trigonal BaSc2S3 in P-3m1, #164, substitutional Ta impurity at the Sc site (TaSc), substituted fraction x = 1/8 by MACE-MPA-0 (machine-learned potential) (remark: doubtful) → substitution energy 3.3 eV
PdS2 in Pnnm by DFT-LDA → computed band gap 0.0 eV; vs lab value: PdS2 (Pbca): band gap = 0.7 eV
Zr2VMnGe2 in P-4m2 by r2SCAN meta-GGA (remark: doubtful) → density of states within about 0.2 eV of the Fermi level 0.391 states/eV per atom, spin polarisation near the Fermi level -2.73 %, largest spin moment on one atom 3.009 μB
Pd5Au4Ag2 in P-1, (010) surface, 9.6 Å film by HSE06 hybrid DFT → density of states within about 0.2 eV of the Fermi level 0.275 states/eV per atom
FeCu8 in I4/mmm, (001) surface, 7.1 Å film by HSE06 hybrid DFT (remark: not the ground state) → density of states within about 0.2 eV of the Fermi level 0.325 states/eV per atom, spin polarisation near the Fermi level -18.99 %, largest spin moment on one atom 3.567 μB
tetragonal TiCo2Al2 in I4/mmm, #139, neutral Al vacancy (VAl), 25-atom simulation cell by r2SCAN meta-GGA (remark: doubtful) → net spin moment of the cell 21.37 μB
orthorhombic BeHgZnTe3 in Imm2, #44 by DFT-LDA → computed smallest direct gap 0.661 eV
Na3N in Pm-3m, C substituting for N, 1 in 8 by DFT (PBEsol) → substitution energy 3.3 eV